Simulation summary

| Compound | Symmetry | Case | Theory | Remark | Result | measured |
|---|---|---|---|---|---|---|
| Ge in Si(001) under H at Δμ = −0.38 eV | - | - | DFT (r2SCAN) | - | surface energy γ 0.711 J/m²; chemical potential for surface clearing -1.06 eV; distance to the nearest phase boundary 0.22 eV | - |
| Si(111) with mixed F/H/OLi termination (1/3 ML each) under −3% strain | - | - | Our DFT code (LDA) | counted from the hydrogen-terminated face | surface stress change 0.134 N/m | - |
| tantalum-doped WS2 with a dopant concentration of 10^16.1 cm⁻³, annealed at 600 °C after growth at 600 °C, an anion share of 1 and a hydrogen partial pressure of 10^−4 bar | - | - | Our DFT code (r2SCAN) | hydrogen from H2 or its compound with the anion, whichever gives it the lower chemical potential | log₁₀ of the hole density in cm⁻³ 16.04; solid solubility as log10(atoms/cm³) 20.06; dopant chemical potential relative to saturation -1.20 eV | - |
| HfV2N | P4/nmm, #129 | - | r2SCAN+rVV10 | - | calculated E_g 0.00 eV | - |
| SnSe (dopant: Tl, doping density: 10^19.68/cm³, growth: 600 °C at anion share 1) | - | - | VASP (PBEsol) | - | log₁₀ of the hole density in cm⁻³ 20.34; acceptor binding energy 0.00121 eV; log10 of the compensating charge density in e/cm³ 14.75; dopant chemical potential relative to saturation -0.513 eV | - |
| 1T-TiS2 | P-3m1, #164 | - | rev-vdW-DF2 | - | magnetic moment 0.00 μB per atom | - |
| Zr3Al5Sn2 | Cmmm, #65 | - | DFT (r2SCAN) | - | B_0 101 GPa | - |
| Al2H3F3 | R-3, #148 | - | hybrid DFT (HSE06) | - | calculated smallest valence-to-conduction band separation at the same k-point 4.78 eV | - |
| LaThPbSb | Pmm2, #25 | - | DFT (PBEsol) | - | volumetric mass density 8.80 g/cm3; DOS at the Fermi level 0.29 per eV per atom | - |
| Ca3Ga3TaSi2O14 | P321 | - | DFT (r2SCAN) | - | volume per atom 12.3 A^3/atom | volume = 12.35 Å³/atom (diffraction) |
| Rh4H3 | Pm-3m, #221 | - | r2SCAN+rVV10 | - | largest atom-resolved magnetic moment 0.73 μB; magnetisation μ_0M 0.61 T; modulus of the electron spin polarization P(E_F) 15 %; magnetic energy difference ΔE = E_other − E_FM (lowest-energy other order) 27 meV per magnetic atom | - |
| CsCl-type LuPd | Pm-3m | - | DFT (PBE) | - | magnetic moment 0.00 μB per atom | - |
| ScCuPb(10-12) surface | P6_3mc, #186 | - | RPBE | - | adsorption energy of atomic carbon at the GGA-RPBE level 2.04 eV; adsorption energy of atomic oxygen at the GGA-RPBE level -2.27 eV; ΔE_C* − ΔE_O* (RPBE) 4.31 eV | - |
| Ta2Be(101) surface | I4/mcm, #140 | - | DFT (r2SCAN) | - | electron work function 4.05 eV | - |
| ThBi2 | P4/nmm | (001) surface | DFT (PBE) | - | electron work function 4.41 eV | - |
| Ba3HfTi2O9 | Cm, #8 | - | DFT (r2SCAN) | - | formation energy per atom -3.48 eV/atom | - |
| Ga2O3, doped with 10^16.7 cm⁻³ Mg, grown at 800 °C with anion share 1 and 10^−2 bar of hydrogen, annealed at 700 °C | - | - | VASP (PBEsol with hybrid band edges) | hydrogen from H2 or its compound with the anion, whichever gives it the lower chemical potential | acceptor binding energy 1.14 eV | - |
| LiGeBr3 | R-3 | - | r2SCAN+rVV10 | - | volumetric mass density 4.00 g/cm3; energy relative to the most stable decomposition products 34 meV atom⁻¹; E_coh 3.02 eV/atom | - |
| Cu(111) surface | - | - | DFT (PBE) | - | electron work function 4.78 eV | work function = 4.94 eV (fcc, single crystal, (111) face, photoemission) |
| (111)-oriented germanium with 66.7% P and 33.3% Cl surface coverage at +0.5% strain | - | - | VASP (PBE) | - | reaction energy for surface grafting 0.313 eV per site; depth of the valence band maximum below the vacuum level 5.59 eV; electron affinity energy 5.53 eV | - |
| K2CuF4 | Cmce, #64 | - | DFT (r2SCAN) | - | volumetric mass density 3.35 g/cm3; energy relative to the most stable decomposition products -6 meV atom⁻¹; E_coh 3.86 eV/atom | K2CuF4 (phase not stated): density = 3.29 g/cm³ |
| Sc2Hf9N12 | R-3m, #166 | - | DFT (r2SCAN) | - | volume per atom 11.8 A^3/atom | - |
| Na2TlCuO2 | I4/mmm | - | r2SCAN+rVV10 | - | magnetic moment 0.00 μB per atom | - |
| Tl2CdO2Cl4 | P2_1/m, #11 | - | r2SCAN+rVV10 | - | formation energy per atom -1.05 eV/atom | - |
| ScRe2 | P6_3/mmc, #194 | - | DFT (PBE) | - | magnetic moment 0.00 μB per atom | - |
| Ni6Co3S8(0001) surface | R-3m, #166 | no spin | DFT (PBE) | - | surface energy σ 0.70 J/m² | - |
| orthorhombic GeS | Pnma, #62 | - | r2SCAN+rVV10 | - | formation energy per atom -0.28 eV/atom | formation enthalpy = -69 kJ/mol (orthorhombic) |
| Nd3AlTi3O12 | P1, #1 | - | DFT (r2SCAN) | - | B_0 186 GPa | - |
| CrVO5 | Pmn21 | - | r2SCAN+U | the magnetic order is undecided | largest atom-resolved magnetic moment 0.80 μB; magnetisation μ_0M 0.13 T; magnetic energy difference ΔE = E_other − E_FM (lowest-energy other order) 0.0 meV per magnetic atom | - |
| Ni3OsIr2Pt2(001) surface | P4/nmm, #129 | - | RPBE | - | adsorption energy of atomic nitrogen at the GGA-RPBE level -0.30 eV; adsorption energy of atomic oxygen at the GGA-RPBE level 0.33 eV; ΔE_N* − ΔE_O* (RPBE) -0.63 eV | - |
| BaAsSe3 | P2_1/c, #14 | - | r2SCAN+rVV10 | - | volumetric mass density 5.19 g/cm3; E_coh 3.73 eV/atom | - |
| zinc-doped GaAs containing 5 mol% GaP, with a dopant concentration of 10^16 cm⁻³, after growth in 10^−2 bar of hydrogen at 700 °C and anion share 0 followed by annealing at 500 °C | - | - | Our DFT code (r2SCAN) | - | dopant chemical potential relative to saturation -1.01 eV | - |